[DFT (PBE)] B2 cesium bromide: bulk modulus = 12 GPa [expt.: bulk modulus = 15.8 GPa (295 K, average of room-temperature measurements in Landolt-Börnstein)]
[rSCAN] Ga₃Al₂AsSb₄ (Imm2), (1 0 0) facet, 8.6 Å film: ionization potential = 5.0 eV
[DFT-LDA] Li₅TlIn (R3m), (112̄0) facet, 4.6 Å film: mean distance to the nearest neighbour = 2.716 Å, distance between the film's outermost nuclei = 2.767 Å, shortest distance between two atoms = 2.686 Å
[DFT (PBEsol)] Li₄AlGa₃C₄ (P4̄3m) (remark: doubtful): mean distance to the nearest neighbour = 2.122 Å, lattice constant a = 4.923 Å, mean distance from Ga to its 4 nearest neighbours = 2.142 Å
[DFT (PBEsol)] CsScBrCl₂ (P4/mmm): formation energy = -1.9 eV/atom
[HSE06 hybrid DFT] WMoS₃Se (Cm), Sb_S center (site 5 of 6), 16.7% Sb: calculated widest gap near the Fermi level = 0.205 eV, calculated gap between filled and empty levels = 0.000 eV
[DFT (PBEsol)] ordered AlP₀.₅As₀.₅ (R3m), V_Al⁰ center (next to 3 As and 1 P), 52-atom cell (remark: doubtful): net spin moment of the cell = 1.032 μB
[DFT (PBE)] FeCo2Pd (P4mm), (110) surface, 3.7 Å film: mean distance to the nearest neighbour = 2.390 Å, distance between the film's outermost nuclei = 1.972 Å, shortest distance between two atoms = 2.311 Å
[SCAN] Li6SbBi (R-3m), Mg substituting for Li (next to 1 Bi, 10 Li and 3 Sb), under -0.5% of biaxial strain in the (0001) plane ({111} on the underlying cubic axes), 1 in 24 (remark: doubtful: it includes the strain energy of another functional's geometry): substitution energy = 1.2 eV
[DFT-LDA] Na₂AgSb (Cmcm), Ge_Sb center, 25% Ge (remark: doubtful): net spin moment of the cell = 0.031 μB, largest spin moment on one atom = 0.003 μB
[DFT (PBEsol)] face-centered cubic silver: lattice constant a = 4.056 Å [expt.: a = 4.086 Å (fcc, 298 K)]
[DFT (PBEsol)] Zr₂Rh (I4/mcm), Au_Rh center, 1 in 8: substitution energy = 0.4 eV
[MACE-MPA-0 (machine-learned potential)] In₂Al₂AsSb₃ (Amm2): bulk modulus = 47 GPa
[DFT (PBEsol)] Li₉PN₂ (R3̄m): static dielectric constant = 13
[DFT (PBEsol)] Ru₂RhNiAl₄ (Pmm2), V_Rh⁰ center, 32-atom cell, from the pure elements: formation energy = 2.5 eV
[DFT (PBEsol)] IrCoGeSi (P2₁), (1 0 0) facet, 13.9 Å film: work function = 4.6 eV
[DFT-LDA] O3-type sodium chromium disulfide (R3̄m), (112̄0) facet, 8.8 Å film (remark: doubtful: it includes the strain energy of another functional's geometry): surface energy = 1.0 J/m2
[rSCAN] zirconium diselenide (Pca2₁), (1 0 0) facet, 10.0 Å film: ionization potential = 4.3 eV [expt.: ZrSe2 (P-3m1): ionisation energy = 6.12 eV (single crystal, (001) face, photoemission)]
[DFT-LDA] Si₃CGe₂ (I4̄m2): density of states within about 0.4 eV of the Fermi level = 0.130 states/eV per atom
[DFT (PBEsol)] Ni3Pb2S2 (R-3m), Sb substituting for Pb (site 2 of 2), under -1.5% of biaxial strain in the (0001) plane, 1 in 8: lattice constant a = 5.467 Å, lattice constant c = 13.56 Å, mean distance from the doped site to its 6 nearest neighbours = 2.625 Å, change in volume per atom = -1.014 %
[PW91] Mg₄CdCuO₆ (P2/m), N_O center (site 1 of 4), 16.7% N (remark: doubtful: the moment doesn't fit the electron count, so bands are partly filled on this k-mesh): calculated widest gap near the Fermi level = 1.421 eV, calculated gap between filled and empty levels = 0.000 eV
[DFT (PBEsol)] CsSrBr3 (Pnma), (100) surface, 8.4 Å film: electron affinity = 2.4 eV
[DFT-LDA] NbMoS₄ (P6̄m2), Oᵢ⁰ center, 24-atom cell: density of states within about 0.4 eV of the Fermi level = 0.221 states/eV per atom
[DFT (PBEsol)] LiNiOS (P3m1): volume = 11 Å³/atom
[r2SCAN+rVV10] PbSnSe₂Te (R3m): density of states within about 0.4 eV of the Fermi level = 0.391 states/eV per atom
[PW91] Co₃Ag (I4/mmm), (1 0 0) facet, 5.5 Å film: magnetic moment = 1.4 μB/atom
[DFT (PBE)] VNiSi (F-43m), (110) surface, 5.8 Å film: surface energy = 2.0 J/m2
[optB86b-vdW] La₂C₂IBr, free-standing 2D crystal: work function = 4.8 eV
[r2SCAN+rVV10+SOC] HfSTe (P3m1): calculated band gap = 0.0 eV
[PET-OMat-S (machine-learned potential)] Ni₂Cu₃ (R3̄m), (101̄1) facet, 8.6 Å film: surface energy = 2.0 J/m2
[r2SCAN meta-GGA] cobalt (Fm3̄m): magnetic moment = 1.8 μB/atom [expt.: saturation moment per atom = 1.75 μB (fcc)]
[vdW-DF-cx] rock-salt LuBi (Fm-3m), (001) surface, 18.4 Å film: surface energy = 0.7 J/m2